| Formula | Space group | System | Functional | Result | expt. |
|---|---|---|---|---|---|
| wurtzite ZnO | P63mc | at 20 GPa | PBE | cell length a 3.160 Å; c 5.099 Å; ρ 6.130 g cm⁻³; nearest-neighbor distance averaged over all atoms 1.926 Å; minimum distance from Zn to its nearest neighbors 1.926 Å; longest Zn–neighbour distance in the first coordination sphere 1.932 Å | ZnO (wurtzite, P63mc) at ambient pressure: a = 3.249, c = 5.207 Å (298 K, natural zincite); ZnO (zincite, P63mc) at ambient pressure: density = 5.606 g/cm³ |
| SnSi₃C₂Ge₂ | Cm, monoclinic | ε_[001] = -2%, uniaxial | PBEsol | cell length a 11.95 Å; b lattice parameter 3.606 Å; c 6.186 Å; ρ 4.698 g cm⁻³; nearest-neighbor distance averaged over all atoms 2.063 Å; minimum distance from C to its nearest neighbors 1.864 Å | - |
| Al₈Cu₃Pt | C222, orthorhombic | -0.75% biaxial strain parallel to (001) | PBEsol | cell length a 4.871 Å; b lattice parameter 8.419 Å; c 8.647 Å; ρ 5.634 g cm⁻³; nearest-neighbor distance averaged over all atoms 2.523 Å; minimum distance from Pt to its nearest neighbors 2.435 Å | - |
| CoK₃Cs₃O₄ | P6₃mc, hexagonal | - | PBE+U | cell length a 9.092 Å; c 7.229 Å | - |
| ZrHf₂Se₆ | - | nanosheet | PBEsol | cell length a 3.735 Å; b lattice parameter 19.29 Å; nearest-neighbor distance averaged over all atoms 2.655 Å; separation of the outermost nuclei along the surface normal 3.151 Å | - |
| Tl₂ClI | Amm2, orthorhombic | - | PBEsol | cell length a 4.903 Å; b lattice parameter 4.510 Å; c 12.28 Å; ρ 6.987 g cm⁻³; nearest-neighbor distance averaged over all atoms 3.084 Å; minimum distance from Cl to its nearest neighbors 2.920 Å | - |
| NaH₄BO₄ | P2₁/c, monoclinic | at 0.5 GPa | PBE+D3(BJ) | cell length a 6.113 Å; b lattice parameter 10.18 Å; c 5.881 Å; ρ 2.006 g cm⁻³; nearest-neighbor distance averaged over all atoms 1.168 Å; minimum distance from Na to its nearest neighbors 2.282 Å | NaH4BO4 (P21/c): a = 6.143 Å (X-ray diffraction, on the paper's own axes); NaH4BO4 (triclinic, P-1) at ambient pressure: density = 1.905 g/cm³ (298 K) |
| SnVO₄ | Cmmm, orthorhombic | at 3 GPa | PBEsol | cell length a 6.468 Å; b lattice parameter 6.496 Å; c 3.091 Å; ρ 5.976 g cm⁻³; nearest-neighbor distance averaged over all atoms 1.939 Å; avg. NN distance at the V site (6 neighbors) 1.935 Å | - |
| Cu₂HfSrSb₄ | P4mm, tetragonal | at 2 GPa | PBE | cell length a 4.279 Å; c 9.981 Å; ρ 8.000 g cm⁻³; nearest-neighbor distance averaged over all atoms 2.870 Å | - |
| beta-Sb₂Te₃ | - | - | PBE+D3(BJ) | cell length a 15.15 Å; b lattice parameter 4.242 Å; c 9.627 Å; ρ 6.745 g cm⁻³; nearest-neighbor distance averaged over all atoms 2.895 Å; conventional unit cell angle β 94.64 ° | Sb2Te3 (tetradymite structure, R-3m): density = 6.51 g/cm³ (from X-ray cell) |
| Zn₄SiGe₃N₈ | P1, triclinic | - | r²SCAN | cell length a 5.415 Å; b lattice parameter 5.433 Å; c 6.339 Å; ρ 5.519 g cm⁻³; nearest-neighbor distance averaged over all atoms 1.853 Å; minimum distance from Si to its nearest neighbors 1.745 Å | - |
| Ni₃Fe₆BaAs₅ | P6₃/mmc, hexagonal | - | PBE | cell length a 6.975 Å; c 10.84 Å | - |
| V₂Ca₃O₇ | Cmc2₁, orthorhombic | - | PBE+U | cell length a 18.95 Å; b lattice parameter 5.488 Å; c 5.568 Å | - |
| Al2PAs | Pmn21 | - | PBEsol | cell length a 3.934 Å; b lattice parameter 6.814 Å; c 6.458 Å; ρ 3.067 g cm⁻³; nearest-neighbor distance averaged over all atoms 2.391 Å; minimum distance from Al to its nearest neighbors 2.369 Å | - |
| PbTi2SnO6 | P4/mmm | at 12 GPa | PBE | cell length a 3.879 Å; c 7.757 Å; ρ 7.366 g cm⁻³; nearest-neighbor distance averaged over all atoms 2.097 Å; minimum distance from Sn to its nearest neighbors 2.728 Å; longest Sn–neighbour distance in the first coordination sphere 2.743 Å | - |
| Al₃As₂Sb | I4̄m2, tetragonal | -2% biaxial strain parallel to (001) | PBE | cell length a 4.088 Å; c 17.98 Å; ρ 3.896 g cm⁻³; nearest-neighbor distance averaged over all atoms 2.513 Å; minimum distance from Sb to its nearest neighbors 2.628 Å; longest Sb–neighbour distance in the first coordination sphere 2.628 Å | - |